| Compound | Symmetry | System | Theory | Remark | Result | experiment |
|---|---|---|---|---|---|---|
| hexagonal Cd<sub>2</sub>MnTe<sub>3</sub> | P6<sub>3</sub>mc | - | SOGGA | not the ground state | net magnetization 0.83 μ_B/atom | - |
| trigonal CdAgCl<sub>3</sub> | P-31m | - | SevenNet-0 (machine-learned potential) | without LO-TO splitting | ω<sub>max</sub>(Γ) 225 cm^-1 | - |
| orthorhombic Y<sub>2</sub>OS<sub>2</sub> | Cmc2<sub>1</sub> | - | r2SCAN+D3(BJ) | doubtful | cell length b 14.58 Å | - |
| Pt5SnSi | P4/mmm | - | DFT-HSE06 | - | atomic volume 15.8 Å³ per atom | - |
| cubic HfPdZn<sub>2</sub> | F-43m | - | WC | - | atomic volume 15.4 Å³ per atom | - |
| rhombohedral Sc<sub>2</sub>PbSnO<sub>6</sub> | R3 | - | SG4 | - | atomic volume 13.0 Å³ per atom | - |
| cubic LiHfPtGa | F-43m | - | RPA@r2SCAN | - | E<sub>form</sub> -0.85 eV/atom | - |
| SrCdCu4O6 | Pmm2 | +1.2% biaxial strain in the (001) plane | DFT-HSE06 | - | calculated band gap 0.00 eV | - |
| γ-Si3N4 | Fd-3m | - | HSE06+BSE | - | refractive index n at 589 nm with electron-hole interaction 2.265 | Si3N4 (amorphous): refractive index = 2 (at 1060 nm, 298 K) |
| Ca6Ni3Pd2Rh | Immm | - | PET-OMat-S (machine-learned potential) | - | v<sub>t</sub> (polycrystal) 1.450 km/s; Debye temperature (elastic) 178.2 K | - |
| tetragonal germanium carbide | P4<sub>2</sub>/mnm | - | GAM | - | lowest optical-branch frequency at the BZ center (negative for an imaginary mode) 148.2 cm^-1 | - |
| orthorhombic HfTiZr<sub>6</sub> | Cmmm | - | PBEsol+DMFT | - | calculated band gap 0.00 eV | - |
| rhombohedral Ta<sub>6</sub>Nb | R-3 | - | BLYP | - | average DOS within approximately ±0.2 eV of the Fermi level 1.402 states/eV per atom | - |
| BaPb2O3 | Immm | - | DFT-HSE06 | - | lowest optical-branch frequency at the BZ center (negative for an imaginary mode) -245.0 cm^-1 | - |
| cubic Nb<sub>3</sub>Fe | Fm-3m | - | AM05+SOC | - | average DOS within approximately ±0.2 eV of the Fermi level 0.697 states/eV per atom | - |
| Sr2ZnO2Br2 | C2/m | +1% biaxial strain in the (100) plane | DFT-r2SCAN | without LO-TO splitting | ω<sub>max</sub>(Γ) 699 cm^-1 | - |
| orthorhombic Cu<sub>2</sub>SiSe<sub>3</sub> | Imm2 | on the lattice of Cu2SiS3 | DFT-PBEsol | - | average DOS within approximately ±0.2 eV of the Fermi level 0.057 states/eV per atom | - |
| CsYTe2 | P-3m1 | - | DFT-r2SCAN | - | mass density 4.923 g/cc; ⟨d<sub>NN</sub>⟩ 3.304 Å; unit-cell edge length a 4.521 Å; unit-cell parameter c 9.088 Å; average nearest-neighbor distance at the 6-coordinate Cs site 3.851 Å | - |
| rhombohedral Cd<sub>3</sub>ZnSe<sub>4</sub> | R3m | - | DFT-PBEsol | - | atomic volume 26.6 Å³ per atom | - |
| CrB-type scandium monosilicide | - | at 2.5 GPa | DFT-HSE06 | without LO-TO splitting | ω<sub>max</sub>(Γ) 415 cm^-1 | - |
| LaCu2Hg2 | Fmmm | - | PET-OMat-S (machine-learned potential) | - | maximum zone-centre vibrational frequency of the computational cell 220.7 cm^-1 | - |
| rhombohedral SnSi<sub>3</sub>Ge<sub>4</sub> | R3m | - | optB88-vdW | doubtful: it includes the strain energy of another functional's geometry | E<sub>form</sub> 0.09 eV/atom | - |
| InAlB2Sb4 | Pmm2 | - | DFT-PBEsol | - | lowest optical-branch frequency at the BZ center (negative for an imaginary mode) 34.40 cm^-1 | - |
| wurtz-stannite Cu<sub>2</sub>CdSiS<sub>4</sub> | - | -0.75% uniaxial strain along [010] | GW (G₀W₀@r2SCAN) | doubtful: the differences between the cells may be largely numerical noise or rounding | calculated band gap 1.89 eV | unstrained Cu2CdSiS4 (Pmn21): band gap = 2.52 eV (powder, UV/Vis/NIR diffuse reflectance) |